{"compound": "tetragonal FeNbN2", "space_group": "P-4m2", "method": "PET-OMat-S (machine-learned potential)", "remark": "without LO-TO splitting", "highest zone-center phonon [cm⁻¹]": 519}
{"compound": "tetragonal WO3", "space_group": "P4/nmm", "method": "PBE", "volume [Å³ per atom]": 14.2, "measured": "volume = 13.83 Å³/atom (diffraction)"}
{"compound": "cubic Li4Nb3Ti", "space_group": "Im-3m", "method": "LDA", "volume [Å³ per atom]": 14.4}
{"compound": "MoWTe4", "system": "two-dimensional structure, biaxial in-plane strain ε = -2.4%", "method": "WC", "calculated band gap [eV]": 1.12}
{"compound": "monoclinic Mo2WHfN4", "space_group": "C2/m", "system": "(001) in-plane biaxial strain of +3%", "method": "r2SCAN", "volume [Å³ per atom]": 10.9}
{"compound": "orthorhombic WTaCN", "space_group": "Pmm2", "method": "PBEsol", "remark": "doubtful: it includes the strain energy of another functional's geometry", "formation energy [eV per atom]": -0.81}
{"compound": "monoclinic ZnMgO2", "space_group": "Cm", "method": "PBE0@PBE", "calculated band gap [eV]": 4.57, "measured": "ZnMgO2 (alloy, P63mc): band gap = 4.5 eV (film)"}
{"compound": "tetragonal Hf2Si2PI", "space_group": "P4mm", "method": "LDA", "remark": "doubtful", "density of states within about 0.2 eV of the Fermi level [states/eV per atom]": 0.198}
{"compound": "orthorhombic PdNi4", "space_group": "Immm", "method": "PET-OMat-S (machine-learned potential)", "formation energy [eV per atom]": 0.03}
{"compound": "trigonal ReWS2Te2", "space_group": "P3m1", "method": "rev-vdW-DF2", "remark": "doubtful: it includes the strain energy of another functional's geometry", "formation energy [eV per atom]": -0.22}
{"compound": "rhombohedral Pb2Sn2CGe3", "space_group": "R3m", "method": "r2SCAN", "formation energy [eV per atom]": 0.49}
{"compound": "MgCd2ZnO4", "space_group": "Cm", "method": "PBEsol", "electron effective mass [electron masses]": 0.11}
{"compound": "trigonal Ga3AlN4", "space_group": "P3m1", "method": "GFN1-xTB (tight binding)", "remark": "without LO-TO splitting", "highest zone-center phonon [cm⁻¹]": 522}
{"compound": "CdMgSSe", "space_group": "P3m1", "method": "PBE", "hole mass (harmonic mean over directions) [m_e]": 0.406}
{"compound": "tetragonal MnCo2Fe", "space_group": "P4mm", "method": "revPBE", "remark": "doubtful: it includes the strain energy of another functional's geometry", "formation energy [eV per atom]": 0.07}
{"compound": "monoclinic GeSiCSn", "space_group": "Pm", "system": "(010) in-plane biaxial strain of -0.5%", "method": "LAK", "density of states within about 0.2 eV of the Fermi level [states/eV per atom]": 0.280}
{"compound": "orthorhombic AgPt2IrMo4", "space_group": "Pmm2", "system": "(001) in-plane biaxial strain of +1.5%", "method": "r2SCAN", "density of states within about 0.2 eV of the Fermi level [states/eV per atom]": 0.667, "energy relative to the unstrained cell [meV/atom]": 11.19, "mean in-plane stress, positive in tension [GPa]": 7.690}
{"compound": "Li2CdPb", "space_group": "Fm-3m", "method": "MACE-MPA-0 (machine-learned potential)", "shear modulus (Hill average) [GPa]": 15.26, "Young's modulus (Hill average) [GPa]": 38.56, "elastic constant C11 [GPa]": 35.02, "elastic constant C12 [GPa]": 23.17, "elastic constant C44 [GPa]": 28.16, "Poisson's ratio (Hill average)": 0.263}
{"compound": "monoclinic SnGe3Se4", "space_group": "Pm", "system": "-1.2% [010] uniaxial strain", "method": "rev-vdW-DF2", "hole mass (harmonic mean over directions) [m_e]": 0.323, "energy relative to the unstrained cell [meV/atom]": 0.565, "uniaxial stress, positive in tension [GPa]": -0.613}
{"compound": "trigonal Al2ScGa3N6", "space_group": "P31m", "system": "(0001) in-plane biaxial strain of +1%", "method": "HSE06", "calculated smallest direct gap [eV]": 3.870}
{"compound": "monoclinic Ga2Al2As3Bi", "space_group": "Pm", "system": "(001) in-plane biaxial strain of -1.5%", "method": "PBE", "energy relative to the unstrained cell [meV/atom]": 4.752, "mean in-plane stress, positive in tension [GPa]": -1.971}
{"compound": "trigonal Zn3Cd3SSe5", "space_group": "P3m1", "method": "HSEsol", "calculated band gap [eV]": 1.51}
{"compound": "tetragonal ZrPbO3", "space_group": "P4mm", "method": "PBEsol", "formation energy [eV per atom]": -2.54}
{"compound": "tetragonal ZnSe", "space_group": "P4/nmm", "system": "(001) in-plane biaxial strain of +1.5%", "method": "PBEsol+D3(BJ)-ATM", "energy relative to the unstrained cell [meV/atom]": 2.033, "mean in-plane stress, positive in tension [GPa]": 1.052}